Calculated properties

Q: What does PBE give for cubic CsLiTa2O6 [Fm-3m, cubic] (remark: doubtful)?
A: The hole mass (harmonic mean over directions) is 1.538 m_e.

Q: What does PBE give for Sr2FeO3F [P4/nmm]?
A: The lattice constant a is 3.878 Å, the lattice constant c is 13.34 Å, the density is 4.934 g/cm³, the mean distance to the nearest neighbour is 2.187 Å, the shortest distance from F to its first shell of neighbours is 2.496 Å and the longest distance from F to its first shell of neighbours is 3.219 Å.
Experiment gives it a = 3.854, c = 13.147 Å (diffraction).

Q: What does r2SCAN give for NbMo2CrN4 [P-6m2] (remark: doubtful: it includes the strain energy of another functional's geometry)?
A: The formation energy is -0.61 eV/atom.

Task: estimate the PBE result for orthorhombic V2TaNbO8 [Imm2, orthorhombic] (under uniaxial strain of -0.8% in the [010] direction).
Answer: lattice constant a 6.684 Å, lattice constant b 6.637 Å, lattice constant c 6.022 Å, density 6.262 g/cm³, mean distance to the nearest neighbour 1.977 Å and shortest distance from V to its first shell of neighbours 1.968 Å

Task: estimate the r2SCAN result for tetragonal Hf4ZrN5 [I4/mmm, tetragonal] (+1% (001) biaxial strain).
Answer: density of states within about 0.2 eV of the Fermi level 0.307 states/eV per atom, energy relative to the unstrained cell 4.357 meV/atom and mean in-plane stress, positive in tension 6.078 GPa

Q: What does PBEsol give for B2 AlIr [Pm-3m, cubic]?
A: The bulk modulus is 248 GPa.

Task: estimate the PBE result for tetragonal SnIn2S2Te2 [I-4m2, tetragonal] (keeping the SnBi2S2Te2 lattice).
Answer: density of states within about 0.2 eV of the Fermi level 0.317 states/eV per atom

Task: estimate the PBE+U result for Li4Cr3MnO8 [P-1].
Answer: volume 9.2 Å³/atom